Compound & Space group & experimental value & Method & Mean atomic volume [Å^3/atom] \\
\hline
SrZn2F6 & C2/m & - & SevenNet-0 (machine-learned potential) & 15 \\
BaZn2P2 & P-3m1 & BaZn2P2 (I4/mmm): volume = 21.37 Å³/atom (diffraction) & DFT-PBEsol & 21 \\